Computed values

CoPt2Ni [Pmmm, #47] | SevenNet-l3i5 (machine-learned potential) | formation enthalpy -0.1 eV per atom
bismuth oxide (Bi2O3) [P-3m1, #164], 3 GPa | DFT (PBE) | atomic volume 15 Å³ per atom [measured: Bi2O3 (P-421c) at ambient pressure: volume 16.91 Å³/atom (diffraction)]